Y₂Pt₂In (Immm) | DFT-r2SCAN | density: 10.32 g/cm³ | mean distance to the nearest neighbour: 2.788 Å | lattice constant a: 4.553 Å | lattice constant b: 5.820 Å | lattice constant c: 8.290 Å | mean distance from the Pt site to its 10 nearest neighbours: 2.972 Å
GaAl₂N₃ (Imm2), +0.75% uniaxial strain along [001] | HSE06+BSE | refractive index at 589 nm with excitons: 2.329 [observed: GaAl2N3 (alloy, P63mc): refractive index = 2.211 (film, along c, prism coupling at 632.8 nm)]
GaVO₄ (I4₁/amd), at 6 GPa | PET-OMat-S (machine-learned potential) | volume: 11.0 Å³ per atom
CuGePS (R3m) | HSEsol | volume: 18.3 Å³ per atom
InBi (P4/nmm), +2.4% biaxial strain in the (001) plane | DFT (LDA) (remark: without LO-TO splitting) | top optical phonon: 112 cm⁻¹
Ir2Ag5 (C2/m) | DFT-PBEsol | lowest optical phonon at the zone centre (negative if imaginary): 78.73 cm⁻¹
PdTe2 (P-3m1), +2% uniaxial strain along [11-20], other dimensions held | DFT-HSE06 (remark: without LO-TO splitting) | top optical phonon: 184 cm⁻¹
HgZn₃SeTe₃ (Amm2) | TASK | theoretical band gap: 1.24 eV
TaSi₄GeC₄ (Cm) | DFT (LDA) | theoretical band gap: 0.00 eV
Mg3Cd3Se5Te (P3m1) | DFT-r2SCAN | mean electron mass: 0.16 electron masses
alpha-PbO2-type TiO₂, -1.5% biaxial strain in the (001) plane, other dimensions held | GFN1-xTB (tight binding) | theoretical band gap: 2.00 eV [observed: TiO2 (Pbcn): band gap = 3.18 eV (powder, nanostructure, valence-loss EELS and UV-VIS diffuse reflectance)]
InBiO3 (R-3), at 2 GPa | DFT-PBEsol | static permittivity: 25.3 [observed: InBiO3 (Pnma): static permittivity = 45 (film, impedance analyser)]
CsRbK₂Zn₂O₄ (Amm2) | AM05 (remark: doubtful) | hole mass (harmonic mean over directions): 1.625 m_e
Cs₂K₂NaLi₃Te₄ (Fmm2) | DFT-PBEsol | volume: 33.3 Å³ per atom
Ti₂InN (R-3m) | optB88-vdW (remark: doubtful: it includes the strain energy of another functional's geometry) | energy relative to the P63/mmc structure: 31.42 meV/atom
AuBiO₂ (C2/m) | DFT-HSE06 | bulk modulus: 45 GPa